Simulation summary

## As$_2$Se$_5$ in Fdd2, No. 43
PET-OMat-S+D3(BJ) (machine-learned potential) results
remark: without LO-TO splitting
maximum zone-center phonon frequency (no LO-TO splitting): 286 1/cm

## BaTiO$_3$ in R$\bar{3}$, No. 148
PBEsol results
remark: without LO-TO splitting
maximum zone-center phonon frequency (no LO-TO splitting): 681 1/cm
measured: BaTiO3 (P4mm): highest zone-centre phonon = 515 cm⁻¹ (single crystal, Raman)